Computed values

PtCuAl5 (space group Cm)
functional: SevenNet-l3i5 (machine-learned potential)
remark: without LO-TO splitting
highest Γ-point phonon frequency: 362 cm-1

Pb2ZnI6 (space group P3m1)
functional: SevenNet-l3i5+D3(BJ) (machine-learned potential)
remark: without LO-TO splitting
highest Γ-point phonon frequency: 142 cm-1

rock-salt indium nitride (space group Fm-3m)
functional: DFT-PBE
remark: without LO-TO splitting
highest Γ-point phonon frequency: 242 cm-1
measured: InN (F-43m): highest zone-centre phonon 457 cm⁻¹ (film, Raman scattering)

chromium disilicide (space group P6_422), ε_biax = -2.25% in the (0001) plane
functional: DFT-PBEsol
remark: without LO-TO splitting
highest Γ-point phonon frequency: 502 cm-1
measured: unstrained CrSi2 (P6422): highest zone-centre phonon 456 cm⁻¹ (single crystal, 295 K, circularly polarised Raman)

ThSbSe (space group P4/nmm)
functional: DFT (r2SCAN)
remark: without LO-TO splitting
highest Γ-point phonon frequency: 169 cm-1

ordered Cd0.125Hg0.125Zn0.75S (space group P3m1)
functional: Stillinger-Weber (force field)
remark: without LO-TO splitting
highest Γ-point phonon frequency: 461 cm-1

ordered AlP0.5As0.5 (space group R3m)
functional: DFT-PBE
remark: without LO-TO splitting
highest Γ-point phonon frequency: 408 cm-1

Mg3SnO4 (space group Cmmm)
functional: DFT-PBE
remark: without LO-TO splitting
highest Γ-point phonon frequency: 536 cm-1